DFT results

Crystal & Symmetry & Case & Method & Remark & Vacuum work function [eV] & measured \\
\hline
Hf3TaS3Se5 & - & Cl substituting for S (site 3 of 3) in a sheet, 11.1% Cl & GGA-PBE & doubtful: the cells may differ in a second way, such as a distortion that only some of them made, so their differences needn't come from the stated change & 5.0 & - \\
Ru & - & (0001) slab, with a thickness of about 13 Å & LDA & - & 5.4 & - \\
ZrN & - & (10-10) film, about 8 Å thick, with Hf for the outermost Zr & GGA-PBEsol & - & 3.7 & - \\
rock salt TiC (001) & - & 8.6-Å-thick slab & GGA-PBE & - & 4.5 & work function 3.8 eV ((001) face, experiment quoted from Oshima et al.) \\
MoReNi4 & C2/m & (100) surface, 15.3 Å film & GGA-PBE & - & 5.1 & - \\
rhombohedral Al3Ni (11-20) & #166 & 4.3-Å-thick slab & GGA-PBE & - & 4.4 & - \\
tetragonal WNbC2 (110) & #123 & 6.6-Å-thick slab & GGA-PBEsol & - & 4.1 & - \\
β-AgLi (110) & #221 & 4.4-Å-thick slab & GGA-PBE & - & 3.4 & - \\
orthorhombic NiCo5Fe6 (010) & #65 & 17.8-Å-thick slab & r²SCAN+rVV10 & - & 5.0 & - \\
trigonal Mo2Nb (10-10) & #164 & 7.7-Å-thick slab & GGA-PBEsol & - & 4.1 & - \\
MoPt2-type Ni2V (001) & - & 7.5-Å-thick slab & GGA-PBEsol & - & 5.0 & - \\
orthorhombic NiTiGeSi (100) & #31 & 5.8-Å-thick slab & GGA-PBEsol & - & 4.5 & - \\
hexagonal Ga2Ca (10-10) & #194 & 15.3-Å-thick slab & r²SCAN & - & 4.6 & - \\
CaF2-type CoSi2 (111) & - & 12.3-Å-thick slab & GGA-PBEsol & - & 5.1 & CoSi2 (Fm-3m): work function 4.4 eV (approximate mid-value of reported values) \\
TiMoN2 & P-3m1 & (10-10) surface, 7.4 Å film & GGA-PBEsol & - & 4.3 & - \\
AuPdZn2 & Fm-3m & (110) surface, 8.8 Å film & GGA-PBE & - & 4.7 & - \\